Computed values

According to GGA-PBEsol, ScYSe3 (P21/m, no. 11) has a formation energy from the elements of -1.76 eV atom⁻¹.
According to GGA-PBEsol, Cs3KRb2Se6 (Imm2, no. 44) has a formation energy from the elements of -0.91 eV atom⁻¹.
According to GGA-PBEsol, SrPt2B2 (Fddd, no. 70) has a formation energy from the elements of -0.52 eV atom⁻¹.
According to rev-vdW-DF2, HfSn4S4Se6 (P3m1, no. 156) has a formation energy from the elements of -0.62 eV atom⁻¹.
At the GGA-PBEsol level, neptunium monophosphide (Pm-3m, no. 221) shows a formation energy from the elements of -0.54 eV atom⁻¹.
In the lab, MnTe2 (Pa-3) shows a formation enthalpy of -0.4308 eV/atom (powder, 298 K, EMF with liquid electrolyte). At the r2SCAN+rVV10 level, MnTe2 (R-3m) shows a formation energy from the elements of -0.41 eV atom⁻¹.
At the PET-OMat-S (machine-learned potential) level, YNiAl4Sn2 (R-3m, no. 166) shows a formation energy from the elements of -0.33 eV atom⁻¹.
According to GGA-PBEsol, Ti3Fe (P63/mmc, no. 194) has a formation energy from the elements of 0.01 eV atom⁻¹.
At the BEEF-vdW level, AgInZnGeTe4 (I-4) (remark: doubtful: it includes the strain energy of another functional's geometry) shows a formation energy from the elements of -0.19 eV atom⁻¹.
At the r²SCAN level, TiZrTaSe6 (P3m1, no. 156) (remark: doubtful: it includes the strain energy of another functional's geometry) shows a formation energy from the elements of -1.23 eV atom⁻¹.
According to WC, V5Ta (P-62m, no. 189) (remark: doubtful: it includes the strain energy of another functional's geometry) has a formation energy from the elements of 0.30 eV atom⁻¹.
According to r²SCAN, SnAu2GeP4 (I-42m) has a formation energy from the elements of -0.01 eV atom⁻¹.
At the r2SCAN+D3(BJ) level, VPt3S3Se5 (P3m1, no. 156) shows a formation energy from the elements of -0.54 eV atom⁻¹.
At the SevenNet-l3i5 (machine-learned potential) level, Rb2NaHoF6 (I4/m, no. 87) shows a formation energy from the elements of -3.39 eV atom⁻¹.
According to rVV10, C7H7NO3Se (P-1, no. 2) has a formation energy from the elements of -0.15 eV atom⁻¹.
At the GGA-PBEsol level, Pb3SrTa2O9 (P-3m1, no. 164) shows a formation energy from the elements of -2.23 eV atom⁻¹.
At the HSE level, Hf5ZrGa2O2 (Amm2, no. 38) shows a formation energy from the elements of -1.32 eV atom⁻¹.
At the GGA-PBEsol level, Rb2PdSSe (Cm, no. 8) shows a formation energy from the elements of -0.90 eV atom⁻¹.
At the GGA-PBEsol level, Rb2MoF6 (P-3m1, no. 164) shows a formation energy from the elements of -2.70 eV atom⁻¹.
At the r²SCAN level, Cu3AlGa2Te6 (Cm) (Cm order with 33% unlike pairs) shows a formation energy from the elements of -0.28 eV atom⁻¹.
At the optB88-vdW level, FeAuAs4 (P2/m, no. 10) (remark: doubtful: it includes the strain energy of another functional's geometry) shows a formation energy from the elements of 0.06 eV atom⁻¹.
According to r²SCAN, Sc4Te3Se (Pm-3m) (Imma order with 50% unlike pairs) has a formation energy from the elements of -1.36 eV atom⁻¹.
According to HSE, Ni3AuInBi (P-6m2, no. 187) has a formation energy from the elements of 0.22 eV atom⁻¹.
At the r2SCAN+rVV10 level, As2SeOBr2 (Pm) shows a formation energy from the elements of -0.58 eV atom⁻¹.
At the rSCAN level, Ga2AlPAs2 (Imm2, no. 44) (remark: doubtful: it includes the strain energy of another functional's geometry) shows a formation energy from the elements of -0.55 eV atom⁻¹.
At the MS-B86bl level, SrCu (P63/mmc, no. 194) shows a formation energy from the elements of -0.06 eV atom⁻¹.
At the HSE level, PbHg3S2Se2 (Pmm2, no. 25) (Amm2 ordered phase) shows a formation energy from the elements of -0.26 eV atom⁻¹.
According to LAK, Pt3Ni2CuAl6 (Cmmm, no. 65) (remark: doubtful: it includes the strain energy of another functional's geometry) has a formation energy from the elements of -0.74 eV atom⁻¹.
According to HSE, Cd2Pb2Sb3P (C2, no. 5) (remark: doubtful: it includes the strain energy of another functional's geometry) has a formation energy from the elements of 0.03 eV atom⁻¹.
According to r²SCAN, Mg2PbS3 (P-3m1, no. 164) has a formation energy from the elements of -1.29 eV atom⁻¹.
At the r²SCAN level, CoIr2Al4 (C2/m) shows a formation energy from the elements of -0.41 eV atom⁻¹.
According to PET-OMAD-S (machine-learned potential), Ga3Al3As2Sb4 (P3m1, no. 156) has a formation energy from the elements of -0.15 eV atom⁻¹.